C6H15AgF6N3P (P-1): theory against experiment

Volume. Calculations give 8.49 Å³/atom with r2SCAN+rVV10. Experiment gives 9.04 Å³/atom (150 K, diffraction).